Calculated properties

| crystal | symmetry | system | experiment | theory | remark | result |
|---|---|---|---|---|---|---|
| monoclinic ruthenium iridium oxide RuIr3O8 | C2/m | - | - | PBE | - | theoretical band gap 0.00 eV |
| tetragonal intermetallic Fe2Co2Ni | I4mm | - | - | PBEsol | - | net magnetic moment 1.83 μB per atom |
| SiGe | P-6m2 | at 1 GPa | - | Tersoff (force field) | - | volume 21.0 Å³ per atom |
| YBi3Cr4O14 | R-3m | - | - | r2SCAN | - | largest spin moment on one atom 2.420 μB |
| monoclinic magnesium titanium tin oxide Mg2TiSn3O10 | Cm | (001) plane strained biaxially by +2.25%, remaining dimensions unchanged | - | LDA | - | mean electron effective mass 0.42 electron masses |
| rhombohedral InLiH2F2 | R3m | at 8 GPa | - | PET-OMAD-S (machine-learned potential) | - | volume 9.7 Å³ per atom |
| GaSbSeTe2 | - | 2D sheet | - | PBE+D4 | doubtful: the gap is so narrow that the bands may be crossed or inverted | theoretical smallest direct gap 0.784 eV |
| HfTiSe2Te2 | - | 2D sheet, uniaxial strain εxx = +1.5%, x ∥ shortest lattice vector | - | PBE | - | lattice constant a 3.820 Å; lattice constant b 6.500 Å; mean distance to the nearest neighbour 2.672 Å; height between the outermost atoms 3.332 Å; shortest distance from Hf to its first shell of neighbours 2.629 Å; longest distance from Hf to its first shell of neighbours 2.912 Å |
| Sn2SSe | P4/mmm | +1.6% uniaxial strain along [100] | - | PBEsol | - | lowest optical phonon at the zone centre (negative if imaginary) -63.47 cm⁻¹ |
| tetragonal ordered Mg0.6Zn0.4O | I4/mmm | at 20 GPa | - | r2SCAN+rVV10 | - | hole mass (harmonic mean over directions) 0.825 m_e |
| monoclinic intermetallic Ru2Al9 | P21/c | at 6 GPa | - | PBE | - | longest distance from Ru to its first shell of neighbours 2.553 Å; change in volume -5.320 % |
| Ag3Zn3CdSn | Pmm2 | -1.6% biaxial strain in the (100) plane | - | PBEsol | - | lattice constant a 3.201 Å; lattice constant b 8.365 Å; lattice constant c 5.327 Å; density 8.740 g/cm³; mean distance to the nearest neighbour 2.700 Å; shortest distance from Sn to its first shell of neighbours 3.013 Å |
| tetragonal lithium beryllium phosphide LiBeP | P4/nmm | biaxial ε∥ = +1.5%, (001) plane | unstrained LiBeP (P4/nmm): volume 13.15 Å³/atom (diffraction) | PBEsol | - | volume 13.2 Å³ per atom |
| trigonal PbGe2SiO8 | P3 | - | - | PBE | - | hole mass (harmonic mean over directions) 3.324 m_e |
| monoclinic intermetallic Fe2CoNi | P2/m | uniaxial [010] strain of -1% | - | PBEsol | - | lattice constant a 2.412 Å; lattice constant b 3.891 Å; lattice constant c 4.716 Å; density 8.761 g/cm³; mean distance to the nearest neighbour 2.397 Å; shortest distance from Ni to its first shell of neighbours 2.412 Å |
| monoclinic HfSnTe2Se2 | C2 | - | - | r2SCAN | - | volume 36.8 Å³ per atom |
| NiSnBr6 | R3 | - | - | LDA | - | mean electron effective mass 1.69 electron masses |
| Ge3Si2C | Imm2 | - | - | PBEsol | - | volume 17.6 Å³ per atom |
| NbW2Ge6 | C222 | - | - | RPBE | - | density of states within about 0.2 eV of the Fermi level 0.330 states/eV per atom |
| sphalerite (zinc sulfide) | - | - | - | r2SCAN+D3(BJ) | - | energy relative to the P63mc (form 1) structure -1.45 meV/atom |
| hexagonal zinc indium oxide Zn2In2O5 | P63/mmc | - | - | SevenNet-0 (machine-learned potential) | - | volume 13.5 Å³ per atom |
| SiO2 | P6222 | - | - | PBEsol | - | energy relative to the P3221 structure 5.44 meV/atom |
| Y2PTe2S | P-3m1 | - | - | PBE | - | volume 24.6 Å³ per atom |
| orthorhombic SbSBr (antimony sulfobromide) | Pnma | - | band gap 2.22 eV (SbSI type) | HSE06@PBE | - | theoretical smallest direct gap 2.571 eV |